{"formula": "ordered Ga0.5Sc0.5N", "sg": "P4/mmm", "xc": "HSE03", "calculated lowest direct band-gap energy E_dir [eV]": 1.312}
{"formula": "GeC", "sg": "P3m1", "case": "-3% equibiaxial strain in (0001)", "xc": "GFN1-xTB (tight binding)", "calculated lowest direct band-gap energy E_dir [eV]": 3.218}
{"formula": "TaVSe5", "sg": "Pmm2", "xc": "HSEsol", "calculated lowest direct band-gap energy E_dir [eV]": 0.912}
{"formula": "scandium barium niobium oxide ScBa2NbO6", "sg": "P4/mmm", "case": "+1.5% equibiaxial strain in (001)", "xc": "r2SCAN", "calculated lowest direct band-gap energy E_dir [eV]": 1.037}
{"formula": "tin carbide SnC", "sg": "P63mc", "xc": "LDA", "calculated lowest direct band-gap energy E_dir [eV]": 1.139}
{"formula": "wurtzite Si0.5Ge0.5", "sg": "P63mc", "xc": "PBEsol", "calculated lowest direct band-gap energy E_dir [eV]": 0.411}
{"formula": "GeHfO4", "sg": "Cmmm", "case": "-2.4% uniaxial strain along [001], other dimensions held", "xc": "PBE", "calculated lowest direct band-gap energy E_dir [eV]": 1.620}
{"formula": "GeIn3SbSe7", "sg": "P3m1", "case": "-1.5% equibiaxial strain in (0001)", "xc": "PBE0", "calculated lowest direct band-gap energy E_dir [eV]": 1.675}
{"formula": "kesterite-type SnZnCu2S4", "xc": "B3LYP", "calculated lowest direct band-gap energy E_dir [eV]": 1.506}
{"formula": "yttrium scandium indium nitride Y2Sc2InN5", "sg": "I4/mmm", "xc": "rev-vdW-DF2", "calculated lowest direct band-gap energy E_dir [eV]": 0.314}
{"formula": "Zr3TiO8", "sg": "I-42m", "xc": "HSE06", "calculated lowest direct band-gap energy E_dir [eV]": 5.106}
{"formula": "B4N3P", "sg": "P-6m2", "xc": "PBEsol+D3", "calculated lowest direct band-gap energy E_dir [eV]": 0.319}
{"formula": "SrMnO3", "sg": "I4/mcm", "case": "on the lattice of CaMnO3", "xc": "PBEsol", "calculated lowest direct band-gap energy E_dir [eV]": 0.481, "measured": "SrMnO3 (4H hexagonal perovskite, P63/mmc): band gap = 2.5 eV (film, UV-Vis transmission)"}
{"formula": "orthorhombic LaYO3", "sg": "Pnma", "xc": "r2SCAN", "calculated lowest direct band-gap energy E_dir [eV]": 5.066}
{"formula": "sodium cobalt aluminum oxide Na2CoAlO4", "sg": "C2/m", "case": "ε_[001] = -1.6%, uniaxial", "xc": "PBE", "calculated lowest direct band-gap energy E_dir [eV]": 1.330}
{"formula": "AuKSeO6", "sg": "P312", "xc": "PBE", "calculated lowest direct band-gap energy E_dir [eV]": 1.468}